Computed values

formula  symmetry  case  functional  remark  result  experimental value
trigonal CuGaS2 (copper gallium sulfide)  P3m1  (11-20) face, 3.7 Å film  GGA-PBEsol  -  specific surface energy 0.3 J m⁻²  -
monoclinic Ti4Ni4GeSi3  Pm  Ag_Ni (site 1 of 4), 25% Ag  LDA  doubtful: the average over energy may be far from the value at the Fermi level itself, and can even change the other way  average DOS within approximately ±0.4 eV of the Fermi level 0.545 states/eV per atom  -
Hf4SnGeSi2O16  P-4m2  neutral Si-on-Hf antisite (site 3 of 3), 24-atom cell, from the pure elements  GGA-PBEsol  doubtful  energy of formation 5.9 eV  -
orthorhombic CoNiGeSi  Pmn2_1  (010) face, 10.6 Å film  LDA  -  workfunction 4.7 eV  -
monoclinic Fe5Co2Ni3  P2/m  Pt_Fe (site 2 of 3), 20% Pt  GGA-PBEsol  -  a 4.321 Å; lattice parameter b 2.546 Å; c 10.36 Å; average nearest-neighbor distance at the 12-coordinate dopant site 2.550 Å; lattice volume change on a per-atom basis 5.290 %  -
TaWMoAs3  Pm  -  GGA-PBE  -  volume 17 Å^3/atom  -
WMoS2Te2  -  isolated sheet, under +2.4% of biaxial strain in its plane  r²SCAN  -  conduction band minimum below the vacuum level 4.0 eV  -
rhombohedral double perovskite Ba2BiTaO6  -  V_Ta^{0}, 40-atom cell  HSE03  -  theoretical largest spacing between adjacent energy levels near the Fermi level 1.543 eV; theoretical electronic gap between occupied and empty levels 0.000 eV; maximum spin magnetic moment on a single atom 0.087 μ_B  Ba2BiTaO6 (R-3): band gap = 3.2 eV (film, 40 nm, optical absorption)
η-AuSn4  Ccce  (001) face, 13.1 Å film  GGA-PBE  -  workfunction 4.2 eV  -
trigonal TiAlN2  P3m1  (11-20) face, 9.5 Å film  GGA-PBEsol  -  average DOS within approximately ±0.2 eV of the Fermi level 0.410 states/eV per atom  -
tetragonal GaAlP2  P-4m2  (100) face, 17.5 Å film  HSE06@PBE  -  ionization potential (IP) 6.0 eV  -
Ga3AsP2  Cc  -  GGA-PBE  -  theoretical density 4.406 g/cm3; mean nearest-neighbour (NN) spacing 2.398 Å; a 6.835 Å; lattice parameter b 11.84 Å; c 6.834 Å; angle between the a and c axes of the conventional cell 109.4 degrees  -